DFT results

formula & space group & system & functional & result & measured \\
\hline
trigonal GeSbTe & No. 156 & temperature: 300, bands: hse06, carriers: electrons, doping: 19 & AMSET without the carriers' screening of phonons (r²SCAN's bands fitted to HSE06's, with spin-orbit coupling) & mobility of electrons at 300 K by AMSET 1028 cm²/(V s); mobility of electrons at 300 K by AMSET along the second-best axis 828 cm²/(V s); share of polar phonons in the pure crystal's scattering of electrons at 300 K 68 %; rate at which polar phonons scatter electrons in the pure crystal at 300 K 7.7 per ps; mobility with 10¹⁹ electrons per cm³ at 300 K by AMSET 871 cm²/(V s); conductivity with 10¹⁹ electrons per cm³ at 300 K by AMSET 1421 S/cm & - \\
cubic AlSb (aluminum antimonide) & No. 216 & temperature: 300, bands: hse06, carriers: electrons, doping: 19 & AMSET (r²SCAN's bands fitted to HSE06's, with spin-orbit coupling) & mobility of electrons at 300 K by AMSET 422 cm²/(V s); mobility of electrons at 300 K by AMSET along the second-best axis 422 cm²/(V s); share of polar phonons in the pure crystal's scattering of electrons at 300 K 56 %; rate at which polar phonons scatter electrons in the pure crystal at 300 K 6.7 per ps; mobility with 10¹⁹ electrons per cm³ at 300 K by AMSET 194 cm²/(V s); conductivity with 10¹⁹ electrons per cm³ at 300 K by AMSET 310 S/cm & electron mobility = 200 cm²/(V s) (295 K, Hall mobility) \\
orthorhombic ordered Cd$_{0.5}$Zn$_{0.5}$Sb & No. 19 & temperature: 300, bands: hse06, carriers: electrons, doping: 19 & AMSET without the carriers' screening of phonons (r²SCAN's bands fitted to HSE06's, with spin-orbit coupling) & mobility of electrons at 300 K by AMSET 670 cm²/(V s); mobility of electrons at 300 K by AMSET along the second-best axis 667 cm²/(V s); share of polar phonons in the pure crystal's scattering of electrons at 300 K 93 %; rate at which polar phonons scatter electrons in the pure crystal at 300 K 13.8 per ps; mobility with 10¹⁹ electrons per cm³ at 300 K by AMSET 479 cm²/(V s); conductivity with 10¹⁹ electrons per cm³ at 300 K by AMSET 767 S/cm & - \\
orthorhombic RbCu$_2$VTe$_4$ & No. 40 & temperature: 300, bands: hse06, carriers: electrons, doping: 19 & AMSET without the carriers' screening of phonons (r²SCAN's bands fitted to HSE06's, with spin-orbit coupling) & mobility of electrons at 300 K by AMSET 5 cm²/(V s); mobility of electrons at 300 K by AMSET along the second-best axis 5 cm²/(V s); share of polar phonons in the pure crystal's scattering of electrons at 300 K 98 %; rate at which polar phonons scatter electrons in the pure crystal at 300 K 168.0 per ps; mobility with 10¹⁹ electrons per cm³ at 300 K by AMSET 4 cm²/(V s); conductivity with 10¹⁹ electrons per cm³ at 300 K by AMSET 7 S/cm & - \\
cuprite cuprous oxide & - & temperature: 300, carriers: electrons, doping: 19 & AMSET in r²SCAN & mobility of electrons at 300 K by AMSET 138 cm²/(V s); Seebeck coefficient with 10¹⁹ electrons per cm³ at 300 K by AMSET -303 μV/K; peak power factor with electrons at 300 K by AMSET 11.2 μW/(cm K²) & electron mobility = 250 cm²/(V s) (cuprite) \\
monoclinic Cu$_9$Sc$_5$Se$_{12}$ & No. 6 & - & AMSET without the carriers' screening of phonons (r²SCAN's bands fitted to HSE06's, with spin-orbit coupling) & mobility of electrons at 300 K by AMSET 33 cm²/(V s); peak power factor with electrons at 300 K by AMSET 4.1 μW/(cm K²); Seebeck coefficient with 10¹⁹ electrons per cm³ at 300 K by AMSET -292 μV/K; peak figure of merit with electrons at 300 K for an assumed lattice 0.11; mobility of electrons at 300 K by AMSET along the second-best axis 9 cm²/(V s); rate at which polar phonons scatter electrons in the pure crystal at 300 K 51.6 per ps & - \\
tetragonal Ag$_2$BeGeTe$_4$ & No. 82 & temperature: 300, bands: hse06, carriers: electrons, doping: 19 & AMSET without the carriers' screening of phonons (r²SCAN's bands fitted to HSE06's, with spin-orbit coupling) & mobility of electrons at 300 K by AMSET 350 cm²/(V s); mobility of electrons at 300 K by AMSET along the second-best axis 342 cm²/(V s); share of polar phonons in the pure crystal's scattering of electrons at 300 K 87 %; rate at which polar phonons scatter electrons in the pure crystal at 300 K 14.0 per ps; mobility with 10¹⁹ electrons per cm³ at 300 K by AMSET 179 cm²/(V s); conductivity with 10¹⁹ electrons per cm³ at 300 K by AMSET 287 S/cm & - \\
trigonal GeSiBr & No. 164 & temperature: 300, bands: hse06, carriers: electrons, doping: 19 & AMSET (r²SCAN's bands fitted to HSE06's, with spin-orbit coupling) & mobility of electrons at 300 K by AMSET 416 cm²/(V s); mobility of electrons at 300 K by AMSET along the second-best axis 623 cm²/(V s); share of polar phonons in the pure crystal's scattering of electrons at 300 K 63 %; rate at which polar phonons scatter electrons in the pure crystal at 300 K 14.6 per ps; mobility with 10¹⁹ electrons per cm³ at 300 K by AMSET 236 cm²/(V s); conductivity with 10¹⁹ electrons per cm³ at 300 K by AMSET 379 S/cm & - \\
half-Heusler niobium iron antimonide & - & temperature: 300, bands: hse06, carriers: electrons, doping: 19 & AMSET without the carriers' screening of phonons (r²SCAN's bands fitted to HSE06's, with spin-orbit coupling) & mobility of electrons at 300 K by AMSET 394 cm²/(V s); mobility of electrons at 300 K by AMSET along the second-best axis 394 cm²/(V s); share of polar phonons in the pure crystal's scattering of electrons at 300 K 78 %; rate at which polar phonons scatter electrons in the pure crystal at 300 K 10.7 per ps; mobility with 10¹⁹ electrons per cm³ at 300 K by AMSET 266 cm²/(V s); conductivity with 10¹⁹ electrons per cm³ at 300 K by AMSET 427 S/cm & - \\
orthorhombic KInSb$_4$ & No. 43 & temperature: 300, bands: hse06, carriers: electrons, doping: 19 & AMSET without the carriers' screening of phonons (r²SCAN's bands fitted to HSE06's, with spin-orbit coupling) & mobility of electrons at 300 K by AMSET 422 cm²/(V s); mobility of electrons at 300 K by AMSET along the second-best axis 538 cm²/(V s); share of polar phonons in the pure crystal's scattering of electrons at 300 K 92 %; rate at which polar phonons scatter electrons in the pure crystal at 300 K 18.5 per ps; mobility with 10¹⁹ electrons per cm³ at 300 K by AMSET 256 cm²/(V s); conductivity with 10¹⁹ electrons per cm³ at 300 K by AMSET 410 S/cm & - \\
rhombohedral Mg$_4$GeO$_6$ & No. 166 & temperature: 300, bands: hse06, carriers: electrons, doping: 19 & AMSET (r²SCAN's bands fitted to HSE06's, without spin-orbit coupling) & mobility of electrons at 300 K by AMSET 47 cm²/(V s); mobility of electrons at 300 K by AMSET along the second-best axis 45 cm²/(V s); share of polar phonons in the pure crystal's scattering of electrons at 300 K 99 %; rate at which polar phonons scatter electrons in the pure crystal at 300 K 93.3 per ps; mobility with 10¹⁹ electrons per cm³ at 300 K by AMSET 68 cm²/(V s); conductivity with 10¹⁹ electrons per cm³ at 300 K by AMSET 108 S/cm & - \\
orthorhombic PdSeS & No. 19 & temperature: 300, bands: hse06, carriers: electrons, doping: 19 & AMSET without the carriers' screening of phonons (r²SCAN's bands fitted to HSE06's, with spin-orbit coupling) & mobility of electrons at 300 K by AMSET 459 cm²/(V s); mobility of electrons at 300 K by AMSET along the second-best axis 472 cm²/(V s); share of polar phonons in the pure crystal's scattering of electrons at 300 K 84 %; rate at which polar phonons scatter electrons in the pure crystal at 300 K 7.0 per ps; mobility with 10¹⁹ electrons per cm³ at 300 K by AMSET 164 cm²/(V s); conductivity with 10¹⁹ electrons per cm³ at 300 K by AMSET 263 S/cm & - \\